When NbN (Fm-3m) is measured, the volume is 10.50 Å³/atom (diffraction). Calculations on NbN (niobium(III) nitride) in Fm-3m with DFT (LDA) yield a volume of 10.3 Å³ per atom.
With optB88-vdW, we obtain for MoSSe in P6_3mc a volume of 19.8 Å³ per atom.